First-principles data

When Zr₂Ni₂Rh₄B [I4/mmm] is calculated with r²SCAN, the fractional change in magnetic moment per fractional change in volume is 3.07 and the bulk modulus is 221 GPa.

When Fe₈Zn [I4/mmm] is calculated with r²SCAN, the fractional change in magnetic moment per fractional change in volume is 0.56 and the bulk modulus is 164 GPa.

We ran r²SCAN on Ba₃Sr₈Ca [P3̄1m] and found that its fractional change in magnetic moment per fractional change in volume is -0.15 and its bulk modulus is 11.0 GPa.

When Ag₃Mn₃TiS₈ [R3̄m] is calculated with r²SCAN, the fractional change in magnetic moment per fractional change in volume is 0.29 and the bulk modulus is 70.6 GPa.

When NbNi9As2 [P4/mmm] is calculated with r²SCAN, the fractional change in magnetic moment per fractional change in volume is 2.02 and the bulk modulus is 202 GPa.

When CrNi₂Ru [Pmmn] is calculated with r²SCAN, the fractional change in magnetic moment per fractional change in volume is 3.10 and the bulk modulus is 202 GPa.

We ran r2SCAN+U on Ba2Fe3HP6O22 [P-1] and found that its fractional change in magnetic moment per fractional change in volume is 0.00 and its bulk modulus is 69.7 GPa.

We ran r²SCAN on NiPd2 [Immm] and found that its fractional change in magnetic moment per fractional change in volume is 0.21 and its bulk modulus is 185 GPa.

We ran r²SCAN on Sc₂VAl₃ [R3̄m] and found that its fractional change in magnetic moment per fractional change in volume is 1.02 and its bulk modulus is 94.7 GPa.

We ran r²SCAN on Mn₃Ni₇Ge₂ [I4/mmm] and found that its fractional change in magnetic moment per fractional change in volume is 0.53 and its bulk modulus is 173 GPa.

We ran r²SCAN on α-dysprosium (remark: 4f moments left out) and found that its fractional change in magnetic moment per fractional change in volume is 0.54 and its bulk modulus is 41.6 GPa. Measurements on Dy (P63/mmc) find a bulk modulus of 40.5 GPa (CRC handbook value).

When Y3Rh8Pd [R3m] is calculated with r²SCAN, the fractional change in magnetic moment per fractional change in volume is 11.1 and the bulk modulus is 162 GPa.

When Mn₂Co₂₁B₆ [Fm3̄m] is calculated with r²SCAN, the fractional change in magnetic moment per fractional change in volume is 1.41 and the bulk modulus is 203 GPa.

We ran r²SCAN on Cr₃Fe₂N [P4₁2₁2] and found that its fractional change in magnetic moment per fractional change in volume is 1.69 and its bulk modulus is 130 GPa.

We ran r²SCAN on VCoRuPt [Pmmm] and found that its fractional change in magnetic moment per fractional change in volume is 3.09 and its bulk modulus is 216 GPa.

We ran r²SCAN on BaPd3Rh4O12 [Im-3] and found that its fractional change in magnetic moment per fractional change in volume is 1.19 and its bulk modulus is 225 GPa.